Computed values

## tetragonal O₆PbSn₂Sr (P4mm)
PBE results
density: 7.408 g/cm³
mean distance to the nearest neighbour: 2.184 Å
lattice constant a: 4.120 Å
mean distance from the Sn site to its 5 nearest neighbours: 2.060 Å

## NaAu2 (Fd-3m)
PBEsol results
density: 11.68 g/cm³

## hexagonal GeN₂Zn (P6̄m2)
PBEsol results
density: 6.226 g/cm³
mean distance to the nearest neighbour: 1.979 Å
lattice constant a: 3.428 Å
lattice constant c: 4.352 Å
mean distance from the Ge site to its 5 nearest neighbours: 2.058 Å

## tetragonal O₆Sr₂TiZr (P4/mmm)
r²SCAN results
density: 5.164 g/cm³
mean distance to the nearest neighbour: 2.143 Å
lattice constant a: 4.052 Å
lattice constant c: 8.036 Å
mean distance from the Sr site to its 12 nearest neighbours: 2.858 Å

## AgYS2 (R-3m)
PBE results
density: 5.024 g/cm³
mean distance to the nearest neighbour: 2.769 Å
lattice constant a: 4.020 Å
lattice constant c: 18.48 Å
mean distance from the Ag site to its 6 nearest neighbours: 2.821 Å

## orthorhombic PtSn₈Zn (C222)
PBE results
density: 7.864 g/cm³
mean distance to the nearest neighbour: 2.842 Å
lattice constant a: 6.547 Å
lattice constant b: 11.91 Å
lattice constant c: 6.554 Å
mean distance from the Pt site to its 8 nearest neighbours: 2.837 Å

## trigonal AlAs₃In₂ (P3m1)
PBEsol results
density: 5.061 g/cm³
mean distance to the nearest neighbour: 2.540 Å
lattice constant a: 4.208 Å
lattice constant c: 10.30 Å
mean distance from the As site to its 4 nearest neighbours: 2.578 Å

## tetragonal ordered Sn₀.₅Ge₂.₅Pb₂ (I4̄)
r²SCAN results
density: 6.966 g/cm³
mean distance to the nearest neighbour: 2.704 Å
lattice constant a: 9.956 Å
lattice constant c: 6.304 Å
mean distance from the Pb site to its 4 nearest neighbours: 2.743 Å

## C15 HfZn₂
PBEsol results
density: 10.84 g/cm³
mean distance to the nearest neighbour: 2.706 Å
lattice constant a: 7.236 Å
mean distance from the Hf site to its 16 nearest neighbours: 3.033 Å
experimental value: a = 7.32 Å (diffraction)

## Li3SbS4 (I-43m)
r²SCAN results
density: 2.813 g/cm³
mean distance to the nearest neighbour: 2.512 Å
lattice constant a: 6.838 Å
mean distance from the Li site to its 4 nearest neighbours: 2.814 Å

## Sn2O3H2 (R-3)
r2SCAN+D3(BJ) results
density: 5.260 g/cm³
mean distance to the nearest neighbour: 1.806 Å
lattice constant a: 9.113 Å
lattice constant c: 15.14 Å

## cubic RbPbI3 (Pm-3m)
r²SCAN results
density: 4.396 g/cm³
mean distance to the nearest neighbour: 3.430 Å
lattice constant a: 6.336 Å
mean distance from the Rb site to its 12 nearest neighbours: 4.480 Å

## SiSn (F-43m)
r²SCAN results
density: 4.482 g/cm³
mean distance to the nearest neighbour: 2.604 Å
lattice constant a: 6.014 Å
mean distance from the Sn site to its 4 nearest neighbours: 2.604 Å

## AlGaAs2 (P3m1)
PBEsol results
density: 4.485 g/cm³
mean distance to the nearest neighbour: 2.454 Å
lattice constant a: 4.000 Å
lattice constant c: 6.587 Å
mean distance from the As site to its 4 nearest neighbours: 2.457 Å

## Ta4VC5 (R-3m)
PBEsol results
density: 13.13 g/cm³
mean distance to the nearest neighbour: 2.183 Å
lattice constant a: 3.111 Å
lattice constant c: 37.79 Å
mean distance from the V site to its 6 nearest neighbours: 2.129 Å

## hexagonal NbReS₂Te₂ (P6̄m2)
r2SCAN+D3(BJ) results
density: 7.477 g/cm³
mean distance to the nearest neighbour: 2.595 Å
lattice constant a: 3.417 Å
lattice constant c: 13.15 Å
mean distance from the Nb site to its 6 nearest neighbours: 2.770 Å